Computed values

At the a learned potential, on a structure that the potential relaxed and DFT didn't level, cubic CoAl (P2₁3) shows a volume by a learned potential, on a structure that it relaxed and DFT didn't of 12.02 Å³ per atom, a formation energy by a learned potential, on a structure that it relaxed and DFT didn't of -0.415 eV per atom and an energy above rivals by a learned potential, on a structure that it relaxed and DFT didn't of 183 meV per atom. In the lab, CoAl (Pm-3m) shows a formation enthalpy of -26.4 kcal/mol (298 K).

At the PBE level, orthorhombic HfCoAs (Pnma) (nonmagnetic calculation) shows a density of 11.56 g/cm³, a cohesive energy of 5.59 eV/atom and a states at Fermi level of 0.12 per eV per atom.

According to PBE, rhombohedral Ni₁₀Cu₃Al₇ (R3̄m) has a shear modulus of 48.8 GPa and a Young's modulus of 133 GPa.

According to r²SCAN, ThTi2O6 (C2/m) has a formation energy of -3.62 eV/atom. Experiment gives it a formation enthalpy of -3097 kJ/mol (298 K, oxide melt drop solution calorimetry).

At the r2SCAN+rVV10 level, Mg2MnPBr3 (P3m1) shows a density of 3.79 g/cm³ and a cohesive energy of 3.47 eV/atom.

At the HSEsol level, Cs2Cu2SnS4 (C222) shows a theoretical band gap of 1.94 eV.

At the r²SCAN level, K2HAsO4 (P21) shows a net magnetic moment of 0.00 μB/atom.

At the r²SCAN level, chalcopyrite AgInSe₂ shows a volume of 28.1 Å³/atom. In experiments on it, the volume is 27.00 Å³/atom (diffraction).